## BaSnF₄ (Amm2, orthorhombic)
r2SCAN meta-GGA results
remark: without LO-TO splitting
highest optical phonon frequency at Γ: 351 cm^-1
expt.: BaSnF4 (P4/nmm): highest zone-centre phonon 467 cm⁻¹ (powder, Raman at ambient pressure)